Calculated properties

Q: What does rev-vdW-DF2 give for Hf2Al in P63/mmc, no. 194?
A: The cell volume per atom is 19.8 Å³/atom.

Task: estimate the PBEsol result for diamond-structure Pb in Fd-3m, no. 227.
Answer: cell volume per atom 41.2 Å³/atom
In the lab, Pb (Fm-3m) shows a volume of 30.33 Å³/atom (diffraction).

Task: estimate the MS1 result for Cd2MgS2Te in P3m1.
Answer: cell volume per atom 27.8 Å³/atom

Task: estimate the PBEsol+D3(BJ) result for ordered Mg0.5Zn0.5KH2F in I4/mmm, no. 139.
Answer: cell volume per atom 11.9 Å³/atom

Task: estimate the MACE-MPA-0 (machine-learned potential) result for Pb6CdSe7 in I4/mmm, no. 139 (-1% biaxial strain in the (110) plane).
Answer: cell volume per atom 28.9 Å³/atom

Task: estimate the TM result for TaCu2 in Fmmm, no. 69 (remark: doubtful: the cell isn't fully relaxed).
Answer: cell volume per atom 13.5 Å³/atom

Q: What does optB86b-vdW give for LuMgNO in P4/mmm?
A: The cell volume per atom is 11.9 Å³/atom.

Task: estimate the r²SCAN0 result for NaK2AlF6 in Fm-3m.
Answer: cell volume per atom 13.0 Å³/atom
In the lab, NaK2AlF6 (Fm-3m) shows a volume of 13.36 Å³/atom (diffraction).

Q: What does rMS-RPBEl give for Pd3Zn in P-6m2?
A: The cell volume per atom is 14.5 Å³/atom.

Task: estimate the r2SCAN result for Zn3AsI3 in Pm, no. 6.
Answer: cell volume per atom 31.3 Å³/atom

Task: estimate the r²SCAN+D3(BJ) result for Sb4Se3 in R-3m, no. 166 (+2% uniaxial strain along [1-100]).
Answer: cell volume per atom 28.5 Å³/atom

Q: What does PET-OMat-S (machine-learned potential) give for Mg2NbRh4In in P4/mmm, no. 123?
A: The cell volume per atom is 15.8 Å³/atom.